{"compound": "NaIn(TeO3)2", "space_group": "Pbca", "method": "LAK", "cell volume per atom [Å3/atom]": 16, "observed": "volume = 14.96 Å³/atom (298 K, diffraction)"}
{"compound": "CuMnO2", "space_group": "C2/m", "method": "r2SCAN", "cell volume per atom [Å3/atom]": 11, "observed": "volume = 11.38 Å³/atom (diffraction)"}
{"compound": "BiCdO2Cl", "space_group": "P21/m", "method": "r2SCAN+rVV10, corrected for spin-orbit coupling", "formation energy per atom [eV/atom]": -1.4}
{"compound": "YAP (yttrium orthoaluminate)", "method": "B3LYP", "theoretical E_g (direct) [eV]": 7.75}
{"compound": "SrO2 (strontium peroxide)", "space_group": "I4/mmm", "method": "HSE06", "theoretical E_g (direct) [eV]": 4.59}
{"compound": "Eu3Sb4S9", "space_group": "Pnma", "method": "r2SCAN+rVV10, corrected for spin-orbit coupling", "formation energy per atom [eV/atom]": -1.2}
{"compound": "RbPb2Br5", "space_group": "I4/mcm", "method": "PBEsol", "cell volume per atom [Å3/atom]": 32, "observed": "volume = 32.05 Å³/atom (diffraction)"}
{"compound": "jeppeite (potassium hexatitanate)", "space_group": "C2/m", "method": "vdW-DF-cx", "formation energy per atom [eV/atom]": -3.1}
{"compound": "W18O49 (tungsten violet oxide)", "space_group": "P2/m", "method": "RPBE", "cell volume per atom [Å3/atom]": 14, "observed": "volume = 13.13 Å³/atom (diffraction)"}
{"compound": "Cr23C6", "space_group": "Fm-3m", "method": "LDA", "cell volume per atom [Å3/atom]": 10, "observed": "volume = 10.41 Å³/atom (diffraction)"}
{"compound": "RbCuZrS3", "space_group": "Cmcm", "method": "r2SCAN", "theoretical band gap [eV]": 0.8, "observed": "band gap = 1.44 eV (diffuse reflectance)"}
{"compound": "rock salt quicklime", "method": "HSE06+D3", "remark": "without LO-TO splitting", "highest phonon wavenumber at q = 0 (without LO–TO splitting) [cm-1]": 305, "observed": "highest zone-centre phonon = 295 cm⁻¹ (infrared dielectric response)"}